ScMn<sub>2</sub>BC [No. 63] by r²SCAN => states at the Fermi level 0.41 per eV per atom
C<sub>10</sub>H<sub>10</sub>Cl<sub>4</sub>CuN<sub>2</sub>S [No. 2] by r²SCAN+rVV10 => net magnetic moment 0.00 μB per atom
C<sub>24</sub>H<sub>12</sub>Br<sub>2</sub>F<sub>8</sub>N<sub>6</sub>O<sub>2</sub> [No. 2] by HSE => computed band gap 2.99 eV
Sc<sub>2</sub>Fe<sub>2</sub>Co<sub>15</sub> [No. 166] by r²SCAN => net magnetic moment 1.59 μB per atom
La<sub>2</sub>IrAgGe<sub>4</sub> [No. 38] by r²SCAN => formation energy -0.72 eV per atom
HfPdAgAl [No. 216] by r²SCAN => colour CIELAB (L*) 71, colour CIELAB (a*) 10, colour CIELAB (b*) 4, colour CIELAB (C*) 11
Bi2Te [P-3m1] by r²SCAN+rVV10 => volume 35.0 Å³ per atom
MgRhIn [No. 131] by r²SCAN => interband ε2 (3 eV) 6.6, interband ε2 (5 eV) 5.4
La8GeSe3S4 [R-3m] by r²SCAN+rVV10 => volume 27.0 Å³ per atom
Ba<sub>2</sub>PdCuSb<sub>2</sub> [No. 187] by r²SCAN+rVV10 => states at the Fermi level per eV per atom of its element (Ba 5d) 0.13, states at the Fermi level per eV per atom of its element (Pd 4d) 0.22, states at the Fermi level per eV per atom of its element (Cu 3d) 0.12, states at the Fermi level per eV per atom of its element (Sb 5s) 0.011, states at the Fermi level per eV per atom of its element (Sb 5p) 0.37
La<sub>2</sub>CuAl<sub>6</sub>Si<sub>4</sub> [No. 166] by r²SCAN => volume 20.3 Å³ per atom
Na<sub>3</sub>InCr<sub>2</sub>Se<sub>6</sub> [No. 12] by r²SCAN + SOC => magnetic anisotropy constant 0.0060 MJ/m³, magnetic anisotropy energy 0.0049 meV per magnetic atom, spin magnetisation 0.27 T
cesium hexafluoroosmate(V) [No. 148] by HSE => computed band gap 3.83 eV
Ce<sub>4</sub>PuS<sub>10</sub> [No. 87] by r²SCAN shifted to the HSE06 gap => refractive index at long wavelengths 3.23, electronic permittivity 10.4, refractive index at 589 nm 4.95, birefringence at long wavelengths 0.023, birefringence at 589 nm 0.095, onset of direct absorption at 1 per μm 1.74 eV
Hf<sub>2</sub>Fe<sub>3</sub>Ru [No. 194] by r²SCAN => net magnetic moment 1.03 μB per atom
CoCr<sub>2</sub>Se<sub>3</sub>S [No. 8] by r²SCAN shifted to the HSE06 gap => refractive index at 589 nm (along b) 3.66, refractive index at 589 nm (at 53° from c) 3.91, refractive index at 589 nm (at 24° from a) 4.29
Cs<sub>3</sub>YAc<sub>2</sub>S<sub>6</sub> [No. 12] by r²SCAN+rVV10 shifted to the HSE06 gap => refractive index at 589 nm (perpendicular to the ab plane) 2.14, refractive index at 589 nm (along b) 2.21, refractive index at 589 nm (along a) 2.21
GaHfS [No. 129] by r²SCAN => volume 17.4 Å³ per atom
Cs<sub>2</sub>BaCdI<sub>6</sub> [No. 225] by r²SCAN + SOC => valence spin splitting 0.00 meV, valence spin splitting coefficient α 0.00 eV Å, conduction spin splitting 0.00 meV, conduction spin splitting coefficient α 0.00 eV Å
Y<sub>3</sub>InSe<sub>2</sub> [No. 71] by r²SCAN+rVV10 => mean Bader basin volume (Y) 16.8 Å³, mean Bader basin volume (In) 39.1 Å³, mean Bader basin volume (Se) 32.2 Å³
Pt<sub>2</sub>GaCrO<sub>8</sub> [No. 65] by r²SCAN => plasma frequency 1.51 eV, rms Fermi velocity 1.74 ×10⁵ m/s, resistivity times mean free path 40.6 ×10⁻¹⁶ Ω m², lowest plasma frequency 1.18 eV, highest plasma frequency 1.89 eV, resistivity times mean free path along best axis 27.2 ×10⁻¹⁶ Ω m²
iron oxyfluoride [No. 31] by r²SCAN+U shifted to the HSE06 gap => onset of direct absorption at 1 per μm 4.01 eV, computed onset above band gap 0.11 eV, onset of direct absorption at 10 per μm 4.08 eV, direct absorption at 589 nm 0.00 per μm, efficiency of an ideal solar cell 0.5 μm thick by direct absorption 0.0 %
MnFe<sub>6</sub>Co [No. 166] by r²SCAN => unscreened plasma energy of free electrons 5.17 eV, least unscreened plasma energy over polarisations 5.05 eV, lowest plasmon 7.08 eV, plasmonic quality −ε1/ε2 at 633 nm 0.16, sunlight absorbed by an opaque piece 39 %, daylight through a 10 nm film 26 %
NbFe<sub>4</sub>P<sub>2</sub> [No. 136] by r²SCAN + SOC => magnetic anisotropy constant 0.64 MJ/m³, magnetic anisotropy energy 0.085 meV per magnetic atom, magnetic anisotropy field 1.3 T, magnetic hardness parameter 0.75, bound on the energy product 286 kJ/m³, spin magnetisation 1.20 T
ReSbO<sub>6</sub> [No. 11] by r²SCAN shifted to the HSE06 gap => refractive index at 589 nm (at 11° from a) 2.65, refractive index at 589 nm (along b) 2.71, refractive index at 589 nm (at 11° from c) 2.73
Sr<sub>2</sub>Mg<sub>17</sub> [No. 166] by r²SCAN => volume 25.8 Å³ per atom [experimental value: Sr2Mg17 (P63/mmc): volume = 26.19 Å³/atom (diffraction)]
Ac<sub>2</sub>Cu<sub>2</sub>O<sub>5</sub> [No. 12] by r²SCAN+U => volume 15.3 Å³ per atom
Zr2TiV [Fm-3m] by r²SCAN => permittivity at 633 nm (ε1) 1.8, permittivity at 633 nm (ε2) 16
MoFe<sub>2</sub>Rh<sub>5</sub> [No. 139] by r²SCAN => nearest neighbours (Fe–Rh) 2.59 Å, nearest neighbours (Mo–Rh) 2.69 Å, nearest neighbours (Rh–Rh) 2.69 Å
Ho<sub>2</sub>Mn<sub>12</sub>P<sub>7</sub> [No. 174] by r²SCAN => formation energy -0.77 eV per atom
Au<sub>4</sub>GaBi<sub>5</sub> [No. 12] by r²SCAN+rVV10 => electrons per atom (filled shells, Bi 6s) 1.9, band centre from the Fermi level (filled shells, Bi 6s) -10.98 eV, electrons per atom (filled shells, Bi 6p) 3.1, band centre from the Fermi level (filled shells, Bi 6p) -3.00 eV
La5AuZn4 [P4/mmm] by r²SCAN => states at Fermi level with spin-orbit coupling 0.88 per eV per atom